DFT results

G₀W₀@r²SCAN, before the exciton predicts that Cs2ScGaS4 (C2) has a calculated E<sub>g</sub> (G0W0, no excitonic correction) of 5.02 eV.

r²SCAN+U gives Cs<sub>2</sub>NiFeO<sub>4</sub> (Cmc2<sub>1</sub>, No. 36) a formation enthalpy of -1.5 eV/atom.

r²SCAN predicts that LaCuSn2 (Cmcm) has a density of 7.46 g/cm³, an E<sub>compound</sub> − E<sub>competing</sub> phases of -1 meV atom⁻¹, a cohesive energy E<sub>c</sub> of 4.19 eV/atom and a density of states at the Fermi energy of 0.25 per eV per atom.

HSE06 predicts that Li<sub>2</sub>CO<sub>3</sub> (C2, No. 5) has a calculated bandgap energy of 7.2 eV. Measurements on Li2CO3 (C2/c) find an optical gap of 7.5 eV (roughly, between 7.1 and 7.6 eV by the onset's assumed shape, at 295 K, by reflection electron energy loss spectroscopy).